First-principles data

monoclinic Hf2VC3 (C2/m), uniaxial strain ∥ [010]: +1%
functional: PET-OMAD-S (machine-learned potential)
volume: 11.1 Å^3/atom

wurtzite MgTe
functional: RPBE
volume: 35.5 Å^3/atom
lab value: volume 32.42 Å³/atom (diffraction)

orthorhombic Hf3CoRu2B3 (Amm2)
functional: PBEsol
volume: 12.3 Å^3/atom

GeSi2 (Cm), +1.6% uniaxial strain along [010]
functional: GFN1-xTB (tight binding)
volume: 24.6 Å^3/atom

Sr2NiMoO6 (I4/m), +2% uniaxial strain along [100]
functional: r2SCAN
volume: 12.3 Å^3/atom
lab value: unstrained Sr2NiMoO6 (I4/m): volume 12.16 Å³/atom (diffraction)

hexagonal TaNb4N5 (P-6m2)
functional: r2SCAN
volume: 10.9 Å^3/atom

monoclinic GaPS2Se2 (P2/m)
functional: PBE+D3(BJ)
volume: 19.2 Å^3/atom

VFeN2 (P-4m2)
functional: PBE
volume: 10.2 Å^3/atom

beta-quartz GeO2
functional: PBE
volume: 16.9 Å^3/atom
lab value: GeO2 (P42/mnm): volume 9.22 Å³/atom (diffraction)

hexagonal MoN (P63/mmc), biaxial ε∥ = -0.8%, (0001) plane
functional: PBEsol
volume: 9.7 Å^3/atom
lab value: unstrained MoN (P63mc): volume 10.01 Å³/atom (diffraction)

tetragonal YInAl2As4 (P4/mmm)
functional: PBEsol
volume: 21.1 Å^3/atom

monoclinic Ge4SSeTe2 (Pm), biaxial ε∥ = -0.5%, (010) plane
functional: PBEsol
volume: 23.6 Å^3/atom

trigonal ZrSiGe2 (P3m1)
functional: PBE
volume: 25.1 Å^3/atom

monoclinic Pt3Pd5Si8 (Pm)
functional: SevenNet-l3i5 (machine-learned potential)
volume: 15.3 Å^3/atom

tetragonal KBiTiO4 (P4/nmm)
functional: AM05
volume: 14.1 Å^3/atom

RuRh3Co2 (C2/m)
functional: SevenNet-l3i5 (machine-learned potential)
volume: 13.2 Å^3/atom

orthorhombic Ag3AuCu2Sn2 (Amm2), biaxial ε∥ = -1.5%, (001) plane
functional: rSCAN
volume: 17.2 Å^3/atom

monoclinic LaScF6 (P2/m)
functional: SCAN
volume: 14.7 Å^3/atom

rhombohedral GaAlO3 (R3c)
functional: PBE
volume: 9.4 Å^3/atom

orthorhombic YHfCo11 (Imm2)
functional: PET-OMat-S (machine-learned potential)
volume: 12.7 Å^3/atom

trigonal Ge3C (P3m1), uniaxial strain ∥ [11-20]: -0.8%
functional: PBEsol
volume: 17.0 Å^3/atom

tetragonal PbZrO3 (P4mm)
functional: MACE-MPA-0 (machine-learned potential)
volume: 15.2 Å^3/atom
lab value: PbZrO3 (Pbam): volume 14.27 Å³/atom (100 K, diffraction)

rhombohedral MgO (R-3m)
functional: PBEsol
volume: 9.4 Å^3/atom
lab value: MgO (Fm-3m): volume 9.34 Å³/atom (300 K, diffraction)

monoclinic Ag2Cu3InSn2 (Pm), at 4.5 gigapascals
functional: PET-OMAD-S (machine-learned potential)
volume: 16.7 Å^3/atom